DFT results

| formula | symmetry | system | functional | remark | result | experiment |
|---|---|---|---|---|---|---|
| Cs2HfCl6 (cesium hafnium chloride) | P-3m1 | - | HSEsol | - | net magnetic moment μ 0.00 μ_B/atom | - |
| Mn3CrS4 | Pmn21 | - | DFT (r2SCAN) | - | ρ_calc 3.39 g cm⁻³; energy above the lowest-energy combination of other phases 99 meV/atom; crystal binding energy relative to isolated atoms 4.09 eV per atom | - |
| AcMg3P3 | P63/mmc | - | DFT (r2SCAN) | - | ρ_calc 3.80 g cm⁻³; energy above the lowest-energy combination of other phases 25 meV/atom; crystal binding energy relative to isolated atoms 3.75 eV per atom | - |
| Hg3Te2I2 | Pmma | - | r2SCAN+rVV10 | - | net magnetic moment μ 0.00 μ_B/atom | - |
| NaAsSe2 | C2/c | - | DFT (r2SCAN) | - | ρ_calc 4.13 g cm⁻³; energy above the lowest-energy combination of other phases 13 meV/atom; crystal binding energy relative to isolated atoms 2.89 eV per atom | - |
| KLaVO4 | P4/nmm | - | r2SCAN+rVV10 | - | ρ_calc 5.09 g cm⁻³; energy above the lowest-energy combination of other phases 21 meV/atom; crystal binding energy relative to isolated atoms 6.10 eV per atom | - |
| Cs4HfS4 | P-421c | - | DFT (PBE) | - | net magnetic moment μ 0.00 μ_B/atom | - |
| Tl2SiF6 | Fm-3m | - | DFT (r2SCAN) | - | ρ_calc 6.08 g cm⁻³; energy above the lowest-energy combination of other phases -53 meV/atom; crystal binding energy relative to isolated atoms 4.44 eV per atom | density 5.72 g/cm³ |
| Ti3N4 (titanium(IV) nitride) | C2/m | - | the RPA on formation and cohesion (on PBEsol's orbitals) | from hcp Ti | ACFDT-RPA formation energy -1.39 eV per atom | - |
| RbTaAs2 | R-3m | - | DFT (r2SCAN) | - | atomic volume 24.8 Å³/atom | - |
| elpasolite Cs2NaLaCl6 | Fm-3m | - | r2SCAN0 | - | calculated band-gap energy 7.62 eV | - |
| Bi4Ni5S4 | Fmm2 | - | r2SCAN+rVV10 | - | net magnetic moment μ 0.00 μ_B/atom | - |
| Tl3BiSe3 | R3m | - | r2SCAN+rVV10 | - | atomic volume 30.5 Å³/atom | - |
| CoF3 (cobalt trifluoride) | C2/m | - | r2SCAN+U | - | atomic volume 12.7 Å³/atom | CoF3 (R-3c): volume 12.09 Å³/atom (diffraction) |
| Co4Sb2O7 | P3m1 | - | r2SCAN+U | - | ρ_calc 5.04 g cm⁻³ | - |
| TiMnPd2 | I4/mmm | - | DFT (r2SCAN) | - | ρ_calc 8.72 g cm⁻³; energy above the lowest-energy combination of other phases 17 meV/atom; crystal binding energy relative to isolated atoms 4.56 eV per atom; density of states at the Fermi level 0.41 per eV per atom | - |
| CsRbMgPb | P4/nmm | - | DFT (r2SCAN) | - | ρ_calc 3.55 g cm⁻³; crystal binding energy relative to isolated atoms 1.67 eV per atom; density of states at the Fermi level 0.73 per eV per atom | - |
| VO(OH) | P212121 | - | r2SCAN+rVV10 | - | incompressibility 168 GPa | - |
| Sr11Cu2S7 | R3m | no spin | DFT (r2SCAN) | - | ρ_calc 3.50 g cm⁻³; crystal binding energy relative to isolated atoms 4.13 eV per atom; density of states at the Fermi level 0.264 per eV per atom | - |
| Fe3Co3Si2 | P-4m2 | transition: Curie | PBE linear response, Monte Carlo | - | T_C (linear response) 1240 K | - |
| Cs2SrI2Cl2 | I4/mmm | - | r2SCAN+rVV10 | - | atomic volume 43.2 Å³/atom | - |
| VFeCoBe | F-43m | - | DFT (r2SCAN) | - | incompressibility 245 GPa | - |
| Li4SnS4 | I-4 | compare: structure | PBE against the same structure | - | GGA-PBE energy difference, this structure minus the lower one in the trial report 34 meV/atom | - |
| Ba3As6P8 | C2/m | - | DFT (r2SCAN) | - | atomic volume 29.4 Å³/atom | - |